Within LDA, zinc-blende GeC in F-43m (+3.6% uniaxial strain along [111]) is found to have a theoretical band gap of 1.47 eV.
orthorhombic Sc$_2$InN$_3$ in Immm was studied in HSE06, where its theoretical band gap equals 2.27 eV.
orthorhombic BaSrAl$_8$ in Cmmm (-1.6% uniaxial deformation along [100]) was studied in HSE06, where its theoretical band gap equals 0.00 eV.
tetragonal Ba$_2$MnNiO$_6$ in P4/mmm (+1% uniaxial deformation along [110]) was studied in SCAN, where its theoretical band gap equals 0.00 eV.
tetragonal lead indium tantalate in P4/mmm was studied in HSE06@PBE, where its theoretical band gap equals 3.02 eV.
monoclinic Mn$_2$PCl in Cm (under biaxial strain of +1.2% in the (001) plane) was studied in HSE06, where its theoretical band gap equals 0.00 eV.
Within PBE, Y3LuO6 in R3 (+1.2% biaxial strain in the (0001) plane) is found to have a theoretical band gap of 4.27 eV.
Within HSE06@PBE, monoclinic Ge$_3$Si$_3$N$_8$ in Pm (uniaxially strained by -2.25% along [010], zero transverse strain) is found to have a theoretical band gap of 5.06 eV.
Within LDA, tetragonal ZrCuSiAs in P4/nmm is found to have a theoretical band gap of 0.00 eV.
Within PBEsol, trigonal Ga$_3$AlSb$_4$ in P3m1 (remark: doubtful: the gap is so narrow that the bands may be crossed or inverted) is found to have a theoretical band gap of 0.11 eV.
As measured, Cu2PbO2 (C2/c) has a band gap of 1.7 eV (powder, optical measurement). Within PBEsol, monoclinic Cu$_2$PbO$_2$ in C2/c is found to have a theoretical band gap of 0.57 eV.
Within PBE0, orthorhombic yttrium monoaluminate is found to have a theoretical band gap of 8.19 eV.
Within r2SCAN, cubic PbTiS$_3$ in Pm$\bar{3}$m (1.5 GPa) is found to have a theoretical band gap of 0.00 eV.
orthorhombic Al$_3$PAs$_2$ in Imm2 (uniaxially strained by +2% along [100], zero transverse strain) was studied in GW (G₀W₀@PBE), where its theoretical band gap equals 2.08 eV.
In experiments on unstrained Bi2S3 (orthorhombic, Pnma), the band gap is 1.3 eV. Within r²SCAN+D3(BJ), stibnite-type bismuth trisulfide (under biaxial strain of -2.4% in the (001) plane) is found to have a theoretical band gap of 1.52 eV.
Experimentally, SiO2 (P3221) has a band gap of 9.0 eV (quartz, approximate). alpha-quartz silicon dioxide in P3$_2$21 was studied in PBE+D3(BJ), where its theoretical band gap equals 5.82 eV.